1. trigonal tin silicide SnSi3 [P3m1, No. 156]: optB88-vdW near-Fermi-level density of states (DOS, window half-width ≈ 0.4 eV) 0.157 states/eV per atom
2. monoclinic SnGe2Si3N8 [Pm, No. 6], +2.4% equibiaxial strain in (001): MACE-MPA-0 (machine-learned potential) volume per atom 12.5 Å³/atom
3. KBiTi2Se6 [P4/mmm]: DFT-PBE volume per atom 25.7 Å³/atom
4. Sb3Ga2PAs4 [R3m]: PET-OMat-S (machine-learned potential) (remark: doubtful: the cells may differ in a second way, such as a distortion that only some of them made, so their differences needn't come from the stated change) lowest ω_opt(Γ) (< 0 if imaginary) 23.41 cm-1
5. willemite-II Si3N4: PET-OMAD-S+D3(BJ) (machine-learned potential) volume per atom 9.5 Å³/atom; vs experimental value: Si3N4 (P63/m): volume = 10.39 Å³/atom (150 K, diffraction)
6. monoclinic In5PAs2Sb2 [Cm, No. 8], -1.2% equibiaxial strain in (010): PET-OMat-S (machine-learned potential) volume per atom 31.0 Å³/atom
7. Al2PBi [R3m]: DFT-PBEsol volume per atom 26.3 Å³/atom
8. trigonal Mo3NbS7Se [P3m1, No. 156], at p = 2 GPa: PBE+D3(BJ) volume per atom 17.2 Å³/atom
9. GaAlO3 [R3m], +1% biaxial strain in the (0001) plane: DFT-PBEsol lattice strain perpendicular to the (0001) planes -0.588 %
10. monoclinic hafnium tantalum vanadium carbide HfTaVC3 [C2/c, No. 15]: DFT-PBE formation enthalpy -0.64 eV atom⁻¹
11. WSeTe, atomically thin sheet, strained +1.5% along both in-plane axes: Stillinger-Weber (force field) strain-induced change in total energy 5.817 meV per atom, average in-plane stress (tensile positive) 1.788 N/m
12. tetragonal yttrium nickel silicide YNi2Si2 [I4/mmm, No. 139]: LDA+SOC near-Fermi-level density of states (DOS, window half-width ≈ 0.2 eV) 0.611 states/eV per atom
13. cubic zirconium cobalt germanide Zr4Co7Ge6 [Im-3m, No. 229]: DFT (LDA) near-Fermi-level density of states (DOS, window half-width ≈ 0.4 eV) 0.521 states/eV per atom
14. rhombohedral zirconium titanium platinum selenide ZrTiPtSe6 [R3, No. 146]: DFT-PBE (remark: doubtful: it includes the strain energy of another functional's geometry) formation enthalpy -0.91 eV atom⁻¹
15. monoclinic bismuth ruthenium iron oxide Bi2RuFeO6 [C2/m, No. 12]: MACE-MPA-0 (machine-learned potential) volume per atom 13.1 Å³/atom
16. bromellite (BeO), +0.8% uniaxial strain parallel to [0001]: DFT-PBEsol unit-cell edge length a 2.693 Å, c lattice constant 4.413 Å, theoretical density 2.998 g cm⁻³, average nearest-neighbor distance 1.647 Å, minimum first-shell distance around O 1.647 Å, distance from O to its farthest first-shell neighbor 1.663 Å; vs experimental value: unstrained BeO (P63mc): a = 2.698 Å; unstrained BeO (wurtzite, P63mc): density = 3.025 g/cm³ (single crystal)
17. TiTaC2 [R3m], -2% biaxial strain in the (0001) plane: revPBE near-Fermi-level density of states (DOS, window half-width ≈ 0.2 eV) 0.366 states/eV per atom, average vF 4.869 10⁵ m/s
18. B1-MoN [Fm-3m, No. 225]: DFT-PBEsol near-Fermi-level density of states (DOS, window half-width ≈ 0.2 eV) 0.850 states/eV per atom, average vF 6.023 10⁵ m/s
19. monoclinic ZnFeAsCl [Cm, No. 8]: PBE+D3(BJ) volume per atom 22.3 Å³/atom
20. In2AlGaN4 [P3m1], +1.6% uniaxial strain along [11-20]: DFT-PBE me* 0.10 m_0
21. rhombohedral thallium indium sulfide TlInS2 [R-3m, No. 166]: PBE0@PBE theoretical direct band gap 2.394 eV; vs experimental value: TlInS2 (layered, C2/c): smallest direct gap = 2.58 eV (10 K, absorption and reflection spectroscopy)
22. tetragonal PbCu2PAs [P4mm, No. 99]: DFT (LDA) (remark: doubtful: it includes the strain energy of another functional's geometry) formation enthalpy 0.14 eV atom⁻¹
23. HfN [P63/mmc], at 15 GPa: LAK (remark: doubtful) average vF 5.316 10⁵ m/s
24. SiSn [Imm2]: revPBE (remark: doubtful) near-Fermi-level density of states (DOS, window half-width ≈ 0.2 eV) 0.055 states/eV per atom
25. rhombohedral silver copper oxide AgCu3O2 [R-3m, No. 166], at p = 4 GPa: DFT-PBEsol lowest ω_opt(Γ) (< 0 if imaginary) 70.93 cm-1
26. orthorhombic Ru2Br3I3 [Amm2, No. 38]: PBE+D3(BJ) unit-cell edge length a 5.976 Å, b 11.48 Å, c lattice constant 6.669 Å, theoretical density 5.972 g cm⁻³, average nearest-neighbor distance 2.579 Å, minimum first-shell distance around Ru 2.538 Å
27. orthorhombic zirconium nickel germanide ZrNiGe2 [Pmc21, No. 26]: DFT-PBE near-Fermi-level density of states (DOS, window half-width ≈ 0.2 eV) 0.567 states/eV per atom
28. hexagonal WN [P-6m2, No. 187], +2.4% uniaxial strain parallel to [1-100]: DFT-PBEsol near-Fermi-level density of states (DOS, window half-width ≈ 0.2 eV) 0.504 states/eV per atom, average vF 7.100 10⁵ m/s, σ (uniaxial, tension positive) 12.59 GPa
29. monoclinic tantalum niobium vanadium oxide Ta2NbVO10 [Pm, No. 6], +3% uniaxial strain parallel to [100]: DFT-r2SCAN theoretical direct band gap 1.976 eV
30. hexagonal lithium nickel phosphide LiNi6P4 [P-6m2, No. 187]: WC near-Fermi-level density of states (DOS, window half-width ≈ 0.4 eV) 0.525 states/eV per atom
31. α-MnS [Fm-3m], at 12 GPa: HSEsol (remark: not the ground state) largest atomic spin magnetic moment 4.351 Bohr magnetons; vs experimental value: MnS (α, Fm-3m) at ambient pressure: ordered moment = 5 μB (for Mn, 4.2 K)
32. trigonal aluminum zirconium carbide Al4ZrC4 [P-3m1, No. 164], shear strain of +3% between the [11-20] and [0001] directions: DFT-r2SCAN average nearest-neighbor distance 2.034 Å, minimum first-shell distance around C 1.917 Å, distance from C to its farthest first-shell neighbor 2.399 Å